F$_{2}$KOSc (No. 123) was studied in DFT (r2SCAN), where its calculated density equals 3.25 g cm⁻³, its E$_{hull}$ (compound itself excluded from the hull) equals 111 meV atom⁻¹ and its cohesive energy E$_{c}$ equals 5.45 eV/atom.
Hg$_{2}$WO$_{4}$ (mercurous tungstate) (No. 15) was studied in r2SCAN+D4, where its smallest separation ΔE$_{min}$ to the next band for near-edge hole states equals 0.71 eV, its smallest principal effective mass of holes equals 0.42 m_0, its hole effective mass in the heaviest direction equals 1.18 m_0 and its vertical energy spacing from the valence band edge to the next band below equals 0.93 eV.
Within hybrid DFT (HSE06), TlSbO3 (R-3) is found to have a V/N of 20.5 Å^3/atom. In experiments on TlSbO3 (P6322), the volume is 17.40 Å³/atom (diffraction).
Within optB86b-vdW, LiTaN2 (R-3m) is found to have an enthalpy of formation of -1.20 eV/atom.
Within DFT (r2SCAN), GaLiZn (No. 194) is found to have a solar absorptance α$_{s}$ (flat surface) of 27 %, a localised surface plasmon Q factor (−ε$_{1}$/ε$_{2}$) for 300 nm light of 1.86, a reflectance (300 nm) of 78 % and a daylight transmittance at a film thickness of 10 nm of 19 %.
zinc-blende gallium antimonide was studied in r2SCAN+rVV10 with independent particles and G0W0's gap, at long wavelengths, where its Δn(ω→0) in the IPA equals 0.000 and its static refractive index in the independent-particle approximation equals 3.68. In experiments on it, the refractive index is 3.9.
CaSn (Cmcm) was studied in r2SCAN+rVV10, where its enthalpy of formation equals -0.77 eV/atom. When it is measured, the formation enthalpy is -38 kcal/mol, or -0.824 eV/atom (298 K).
Within a learned potential, at 300 K with vibrations, on a structure that the potential relaxed and DFT didn't, T′-Sm2CuO4 (I4/mmm) is found to have a finite-temperature volume V at 300 K (MLIP, vibrations included) of 12.96 Å^3/atom.
O$_{9}$Y$_{2}$Zr$_{3}$ (No. 1) was studied in DFT (r2SCAN), where its enthalpy of formation equals -3.79 eV/atom.
Within r2SCAN+D3, Bi2ICl (C2/m) is found to have a V/N of 36.8 Å^3/atom.
P$_{3}$S$_{3}$Zn (No. 2) was studied in r2SCAN+rVV10 with independent particles and HSE06's gap, at long wavelengths, where its Δn(ω→0) in the IPA equals 0.537 and its static refractive index in the independent-particle approximation equals 2.64.
GaH$_{6}$LiSr (No. 216) was studied in hybrid DFT (HSE06), where its calculated bandgap equals 2.08 eV.
HgKSb (No. 194) was studied in HSE06 with spin-orbit coupling, where its bandgap calculated using HSE06 with SOC equals 0.25 eV and its HSE06 topological band gap equals 0.25 eV.
CGe$_{6}$Y$_{10}$ (No. 162) was studied in DFT (r2SCAN), where its calculated density equals 5.48 g cm⁻³, its E$_{hull}$ (compound itself excluded from the hull) equals -4 meV atom⁻¹, its cohesive energy E$_{c}$ equals 5.17 eV/atom and its N(E$_{F}$) equals 0.52 per eV per atom.
Ag2CuAsS4 (I-4) was studied in hybrid DFT (HSE06), where its calculated smallest direct band-gap energy E$_{g}$,dir equals 1.34 eV.
Within r2SCAN+rVV10, Hg$_{2}$Pd$_{3}$ (No. 139) is found to have a V/N of 16.7 Å^3/atom.
BiLiO$_{2}$ (No. 62) was studied in hybrid DFT (HSE06), where its calculated bandgap equals 1.96 eV.
Al$_{2}$BeS$_{4}$ (No. 121) was studied in DFT (r2SCAN), where its r2SCAN product of volumetric thermal expansion coefficient and isothermal bulk modulus at 300 K equals 1.05 MPa/K and its thermoelastic relaxation strength at 300 K (r2SCAN) equals 3.13 parts per thousand.
Within hybrid DFT (HSE06), Pb$_{3}$Po$_{2}$Se (No. 164) is found to have a calculated bandgap of 0.63 eV.
Au$_{5}$Ca (No. 216) was studied in DFT (r2SCAN), where its width of the hyperbolic energy window equals 0.00 eV, its chroma equals 6, its L* equals 79, its redness (a*) equals 5, its b* equals -1 and its smallest principal value of ħω_p equals 4.53 eV.
N$_{6}$Th (No. 176) was studied in DFT (r2SCAN), where its median-to-maximum ratio of the plasma frequencies along the three principal axes equals 0.64.
Within HSE06 with spin-orbit coupling, Nb$_{3}$S$_{6}$Sb (No. 8) is found to have an E$_{g}$ (HSE06+SOC) of 0.44 eV, a spin splitting at the top of the valence band with the HSE06 hybrid functional of 4 meV, a CB-edge spin splitting Δ$_{c}$ from HSE06 of 156 meV, a valley splitting energy at the top of the valence band with the HSE06 hybrid functional of 0.000 meV and a difference between the minimum direct gap and the fundamental gap (HSE06+SOC) of 0.20 eV.
GaInS$_{2}$ (No. 2) was studied in DFT (r2SCAN), where its total magnetic moment per atom equals 0.00 μB per atom.
CdF$_{4}$Mg (No. 36) was studied in DFT (r2SCAN), where its enthalpy of formation equals -3.09 eV/atom.
C$_{3}$TaTi$_{2}$ (No. 71) was studied in DFT (r2SCAN), where its 300 K resistivity of 8-nm-wide square nanowires calculated with the r²SCAN functional equals 20.6 μΩ·cm.
Within DFT (PBE), MgO$_{6}$SnTe (No. 149) is found to have a total magnetic moment per atom of 0.00 μB per atom.
Within DFT (r2SCAN), MoNaO$_{6}$Ta (No. 146) is found to have a calculated density of 5.77 g cm⁻³ and an E$_{hull}$ (compound itself excluded from the hull) of 58 meV atom⁻¹.
Within DFT (r2SCAN), K$_{2}$O$_{3}$Pb$_{2}$ (No. 155) is found to have a total magnetic moment per atom of 0.00 μB per atom.
Sc5Zr3In4N4 (P3m1) was studied in DFT (r2SCAN), where its r.m.s. velocity on the Fermi surface equals 5.14 10⁵ m/s and its middle plasma frequency divided by the lowest equals 9.0.
Within DFT (r2SCAN), B$_{3}$IrPt$_{2}$ (No. 164) is found to have a V/N of 11.3 Å^3/atom.
CaMg5P4 (P-3m1) was studied in DFT (r2SCAN), where its electron effective mass equals 0.49 m_0.
NSr$_{3}$ (No. 193) was studied in rev-vdW-DF2, where its V/N equals 36.1 Å^3/atom.